First-principles data

monoclinic AlGaNP in Cc | GW (G0W0 from HSE06) | calculated Eg^dir: 2.690 eV
monoclinic Cd2SrRb2S4 in C2/m | DD-RSH-CAM | calculated Eg^dir: 3.629 eV
YNbO4 in P2/c | DD-r2SCANH | calculated Eg^dir: 6.148 eV; vs expt.: YNbO4 (monoclinic fergusonite, C2/c): band gap 4.55 eV (powder, UV-vis diffuse reflectance)
tetragonal ordered Cd0.4Zn0.6Te in I-4m2 | DFT-HSE06 | calculated Eg^dir: 1.851 eV; vs expt.: Cd0.4Zn0.6Te (alloy, zinc blende, F-43m): optical gap 1.7 eV (film, direct; thermally evaporated, annealed at 400 C in Ar, UV-VIS-NIR spectroscopy)
monoclinic AlScSi2O7 in C2 | DFT-HSE06 | calculated Eg^dir: 6.674 eV
Mg2CaBN3 in P63/mmc, -1.5% biaxial strain in the (0001) plane, other dimensions held | DFT-HSE06 | calculated Eg^dir: 2.047 eV | strain energy Es: 4.169 meV per atom | avg. in-plane stress (+ = tension): -3.227 GPa
monoclinic RbPBr6 in C2/m, (001)-plane biaxial strain: +3% | TPSSh | calculated Eg^dir: 1.555 eV
rhombohedral SnPbTe2 in R3m, [1-100] axis strained uniaxially by +1.2% | HISS | calculated Eg^dir: 1.490 eV | strain energy Es: 0.606 meV per atom | uniaxial tensile stress (negative in compression): 0.458 GPa